Simulation summary

When ilmenite sodium niobium oxide is calculated with DFT-LDA, the calculated band gap is 4.08 eV. When NaNbO3 (Pbcm) is measured, the band gap is 3.4 eV (approximate typical value).

We ran DFT-LDA on KNaSrSn (F-43m, #216) (at the lattice parameters of KNaCaSn) and found that its calculated band gap is 0.82 eV.

When SrPtP (P63/mmc, #194) is calculated with r2SCAN meta-GGA, the density of states within about 0.2 eV of the Fermi level is 0.484 states/eV per atom, the Drude plasma energy (mean over directions) is 5.052 eV, the Drude plasma energy (in the basal plane) is 6.132 eV, the Drude plasma energy (along c) is 1.175 eV, the resistivity times mean free path, ρλ (mean over directions) is 15.22 10⁻¹⁶ Ω m² and the resistivity times mean free path, ρλ (in the basal plane) is 10.50 10⁻¹⁶ Ω m².

When orthorhombic platinum monosilicide is calculated with PET-MAD-S 1.6 (machine-learned potential), the volume is 15.2 Å³/atom. Experiment gives PtSi (Pnma) a volume of 14.95 Å³/atom (diffraction).

We ran DFT (PBEsol) on cadmium metasilicate (CdSiO3) (Ibam, #72) and found that its volume is 13.4 Å³/atom. In the lab, CdSiO3 (P21/c) shows a volume of 12.62 Å³/atom (293 K, diffraction).

We ran r2SCAN meta-GGA on RbLi2BiBrCl5 (P1, #1) and found that its density is 3.048 g/cm³, its mean distance to the nearest neighbour is 2.648 Å, its lattice constant a is 6.669 Å, its lattice constant b is 6.690 Å, its lattice constant c is 8.678 Å and its mean distance from Cl to its 3 nearest neighbours is 2.638 Å.

We ran DFT-LDA on Al5NP3As (Imm2) and found that its energy of formation is -0.67 eV/atom.

We ran HISS on paramontroseite vanadium(IV) oxide (+1.8% shear deformation between [001] and [100]) and found that its net moment is 0.33 μB/atom.

We ran r2SCAN meta-GGA on InBN2 (P-4m2, #115) and found that its lowest optical phonon at the zone centre (negative if imaginary) is 248.7 cm⁻¹, its mean lattice thermal conductivity at 300 K is 26.48 W/(m K), its lattice thermal conductivity across the c axis at 300 K is 28.32 W/(m K) and its mean lattice thermal conductivity at 300 K with a single isotope of each element is 26.63 W/(m K).

When V4Mo (R-3m, #166) is calculated with HSE06 hybrid DFT, the calculated band gap is 0.00 eV.

When Cu2CdSiSe4 (I-42m, #121) is calculated with LC-ωPBE, the bulk modulus is 75 GPa.

We ran r²SCAN+D3(BJ) on tetrafluorosilane (SiF4) (I-43m, #217) (pressure: 2 GPa) and found that its density is 2.631 g/cm³, its mean distance to the nearest neighbour is 1.559 Å, its shortest distance from Si to its first shell of neighbours is 1.559 Å and its longest distance from Si to its first shell of neighbours is 1.559 Å. As measured, SiF4 (cubic, I-43m) at ambient pressure has a density of 2.12 g/cm³.

When ordered Ba0.5Sr0.5AgSb0.75As0.25 (Cm, #8) is calculated with HSE06 hybrid DFT, the calculated band gap is 0.50 eV.

When brownmillerite-type Ca2Co2O5 (Ima2, #46) is calculated with HSE06 hybrid DFT (remark: not the ground state), the density of states within about 0.4 eV of the Fermi level is 0.057 states/eV per atom, the spin polarisation near the Fermi level is 97.61 % and the largest spin moment on one atom is 2.966 μB.

We ran HSE06 hybrid DFT on Pb2CdSe2Te (P3m1, #156) and found that its lowest optical phonon at the zone centre (negative if imaginary) is 36.40 cm⁻¹.

When K2PtSb2 (Cmcm) is calculated with r2SCAN meta-GGA, the energy of formation is -0.58 eV/atom.

We ran PBEsol+D3 on ordered In0.2Al0.8P (I-4, #82) and found that its hole mass (harmonic mean over directions) is 0.322 m_e.

When SnHg3STe3 (Pmm2, #25) is calculated with DFT (PBEsol), the density of states within about 0.2 eV of the Fermi level is 0.310 states/eV per atom.

We ran SevenNet-l3i5 (machine-learned potential) on MgRuO4Cl (C2/m, #12) and found that its energy of formation is -1.19 eV/atom.

When trinickel silicide (Ni3Si) (I4/mmm, #139) is calculated with RPA@r²SCAN, the energy relative to the Pm-3m structure is 69.44 meV/atom.

We ran DFT (PBEsol) on Ga2S2Se (I41md, #109) (remark: without LO-TO splitting) and found that its top optical phonon is 384 cm-1.

When In5Sb3S3 (Pmm2, #25) is calculated with CAM-B3LYP, the calculated band gap is 2.84 eV.

When TiMoSe2Te2 (P-6m2, #187) is calculated with rev-vdW-DF2, the density of states within about 0.2 eV of the Fermi level is 0.496 states/eV per atom.

When NaO2Cl (C2/c, #15) (under uniaxial strain of -0.5% in the [001] direction) is calculated with HSE06 hybrid DFT, the calculated smallest direct gap is 4.283 eV.